Computed values

When Be2LiNa3S4 (No. 8) is calculated with HSE, the computed band gap is 4.9 eV.

We ran r²SCAN+D3(BJ) on In2AsPSe8 (P1) and found that its lowest zone-centre optic mode frequency (negative when imaginary) is 39.98 1/cm.

We ran DFT-LDA on spinel N4Si3 (under +5.4% shear between [001] and [110]) and found that its total energy per atom referenced to zero strain is 25.46 meV per atom and its shear stress σ_s is 18.43 GPa.

We ran HSE on AlIrTaTi (No. 216) (remark: not the ground state) and found that its density of states N(E) averaged over approximately E_F ± 0.2 eV is 0.032 states/eV per atom, its spin polarization P close to the Fermi level is 64.27 %, its G_VRH is 111.2 GPa, its VRH-averaged elastic modulus E is 282.3 GPa, its elastic stiffness coefficient c11 is 324.4 GPa and its elastic stiffness coefficient c12 is 144.3 GPa.

When BaLaAg2Zn2 (P-3m1) is calculated with GGA-PBEsol, the density of states N(E) averaged over approximately E_F ± 0.2 eV is 0.727 states/eV per atom, the G_VRH is 14.25 GPa, the VRH-averaged elastic modulus E is 38.77 GPa, the elastic stiffness coefficient c11 is 76.06 GPa, the elastic stiffness coefficient c12 is 48.05 GPa and the elastic stiffness coefficient c13 is 34.88 GPa.

We ran MACE-MPA-0 (machine-learned potential) on AgH2I4Rb (No. 23) and found that its cell volume per atom is 36 Å³ per atom.

We ran GGA-PBEsol on AgZnPO4 (I-4) (-1.6% biaxial strain in the (001) plane) and found that its total energy per atom referenced to zero strain is 1.246 meV per atom and its mean in-plane stress (negative in compression) is -0.787 GPa.

When ordered SnSe1.5Te0.5 (No. 156) is calculated with rev-vdW-DF2, the incompressibility is 29 GPa.

We ran MS0 on rock-salt ZrC (Fm-3m) and found that its cell volume per atom is 13 Å³ per atom. Experimentally, ZrC (Fm-3m) has a volume of 12.98 Å³/atom (298 K, diffraction).

When CrHf2N6TiZr2 (No. 5) is calculated with HSE (remark: not the ground state), the E_f is -1.6 eV/atom.

When ordered Mg0.8Hg0.2O (No. 87) is calculated with r²SCAN, the electron band mass is 0.32 m0.

We ran PET-MAD-S 1.6 (machine-learned potential) on ScYZn2 (No. 123) (remark: without LO-TO splitting) and found that its highest-frequency Γ mode without LO–TO splitting is 199 1/cm.